DFT results

crystal	space group	system	method	result	measured
CaNaO4Sb	Pmc2_1	-	r²SCAN	volume 13 Å³ per atom	-
Li4O5Ta2	Pmma	-	r2SCAN+rVV10	computed Kane energy at the minimum direct band gap 0.49 eV	-
NaGaO2	R-3m	-	r2SCAN, of the electrons alone, at long wavelengths	refr. index 1.818; birefringence Δn 0.175	-
F6NRb	R-3	-	r2SCAN+rVV10	density 3.44 g cm⁻³; energy above the lowest-energy combination of other phases 239 meV/atom; cohesive energy 2.22 eV per atom	-
PoTh	P-6m2	-	r2SCAN+rVV10	total magnetic moment per atom 0.0 μB/atom	-
Al2O6W	P312	-	r2SCAN+rVV10 with independent particles and G0W0's gap, at long wavelengths	static birefringence Δn (IPA) 0.085; long-wavelength refractive index (IPA) 2.11	-
Li5Ta5W3O24	R3	-	HSE	computed band gap Eg 4.5 eV	-
ClISn	Pnma	temperature: 300, bands: hse06, carriers: holes, doping: 19	perturbation theory (r2SCAN)	ε∞ (AMSET input) 6.0	-
BaNd2O5Pt	P4/mbm	-	r²SCAN	ε_inf 5.21; frequency of the softest optical mode at the Brillouin-zone center 78 1/cm; wavenumber of the highest vibrational mode at the Brillouin zone center with TO–LO splitting 717 1/cm; average polar-mode frequency ⟨ω⟩ 112 1/cm	-
Ag2O4RbV	I-42m	-	r²SCAN	volume 16 Å³ per atom	-
PaSiTe	Cmmm	-	PET-MAD, harmonic (on a structure that the potential relaxed and DFT didn't)	lowest zone-center optical phonon frequency (MLIP, imaginary shown as negative) -51 1/cm; maximum phonon frequency at Γ from a machine-learned interatomic potential (no NAC) 307 1/cm; phonon ω_min over cell-doubling q (ML potential, < 0 if imaginary) -51 1/cm; MLIP minimum phonon frequency ω_min (negative if imaginary, otherwise 0) -51 1/cm; MLIP maximum phonon frequency 309 1/cm	-
RuTh	Cmcm	-	r²SCAN	⟨ε2^inter⟩ (λ = 800–2500 nm) 52.4; spectrally averaged (700–1350 nm) volume-normalised absorption of a small nanosphere in water 3.3 μm² per μm³; spectrally averaged (400–700 nm) volume-normalised absorption of a small nanosphere in water 9.8 μm² per μm³	-
InN3Ti4	P-6m2	-	r²SCAN	volume 12 Å³ per atom	-
GeKPt4	P-6m2	-	HSE06+D3	total magnetic moment per atom 0.0 μB/atom	-
Li3CaHg2	P6/mmm	wavelength: 555, thickness: 10	GGA-PBEsol	a* -2; b* color value (+ yellow, − blue) 8; CIELAB chroma C*ab 8; solar absorptance of a flat surface 24 %; visible light transmittance of a film 10 nm thick 45 %; photon-energy span of the hyperbolic band 0.00 eV	-
Sn3PI3	R3m	-	HSE	computed min. direct gap 1.22 eV	-
Cs2F6Hf	P-3m1	-	derived from perturbation theory for the dielectric response (r2SCAN)	refractive index for light polarised along the slowest principal axis 1.52; maximum principal value of the hafnium Born effective charge tensor 4.55 e	-
OsTi2	Cmcm	-	PBEsol with the coupling to phonons	linear specific heat coefficient 7.94 mJ/(mol K²)	-
Ba7TiSn6O21	R-3	-	HSE	volume 14 Å³ per atom	-
I10NiY6	P-1	-	HSE	computed band gap Eg 0.9 eV	-
CuH6Na2Pt	Fm-3m	-	r²SCAN	volume 9 Å³ per atom	-
CuNbO3	R3c	-	r²SCAN	volume 11 Å³ per atom	CuNbO3 (C2/m): volume = 13.54 Å³/atom (diffraction)
Li5Pb	P-3m1	-	r²SCAN	rms Fermi velocity 6.01 10⁵ m/s; plasma frequency anisotropy ωp,mid/ωp,min 1.0	-
K4HgAs2	R-3m	-	r2SCAN+rVV10 with independent particles and HSE06's gap	linear absorption coefficient at a wavelength of 1310 nm 0.00 per μm	-